| Crystal | Symmetry | System | Theory | Ionization energy [eV] | observed |
|---|---|---|---|---|---|
| Hg2SSe | P3m1 | (11-20)-oriented surface, slab thickness = 6.4 Å | DFT (PBEsol) | 5.67 | - |
| Bi2Te3 | R-3m | sheet, 3 layers | HSE06 hybrid DFT | 5.17 | Bi2Te3 (R-3m): ionisation energy 5.3 eV (photoemission threshold) |
| InGaAlAs3 | P3m1 | (11-20)-oriented surface, slab thickness = 8.3 Å | HSE06 hybrid DFT | 5.51 | - |
| rhombohedral AgSbTe2 | - | (11-20)-oriented surface, slab thickness = 4.3 Å | DFT (PBEsol) | 4.28 | - |
| Na3YCl6 | R-3 | (11-20) surface, 3.5 Å film | HSE06@PBE | 7.73 | - |
| CdCl2 | - | sheet | DFT (PBEsol) | 7.92 | - |
| Ga2NAs | R3m | (11-20)-oriented surface, slab thickness = 3.6 Å | DFT (PBE) | 5.41 | - |
| wurtzite BN | - | (10-10)-oriented surface, slab thickness = 8.8 Å | DFT (PBE) | 6.34 | - |
| K2AgTaS4 | Fddd | (010)-oriented surface, slab thickness = 16.9 Å | LAK | 5.32 | - |
| rutile SnO2 | P42/mnm | (100)-oriented surface, slab thickness = 12.1 Å | revTPSS | 8.03 | SnO2 (rutile, P42/mnm): ionisation energy 8.5 eV |
| Sc2GaN3 | I4/mmm | (001)-oriented surface, slab thickness = 13.2 Å | DFT-LDA | 3.87 | - |
| CdZnTe2 | P3m1 | (11-20)-oriented surface, slab thickness = 6.6 Å | r2SCAN meta-GGA | 5.71 | - |
| InAlPAs | R3m | (11-20)-oriented surface, slab thickness = 10.3 Å | DFT (PBEsol) | 5.21 | - |
| Na2Te | Fm-3m | (110) surface, 7.8 Å film | DFT (PBE) | 4.56 | - |
| beta-LiAsSe2 | - | (010)-oriented surface, slab thickness = 10.8 Å | DFT (PBE) | 5.08 | - |
| MoTe2 | - | sheet | r2SCAN meta-GGA | 5.06 | - |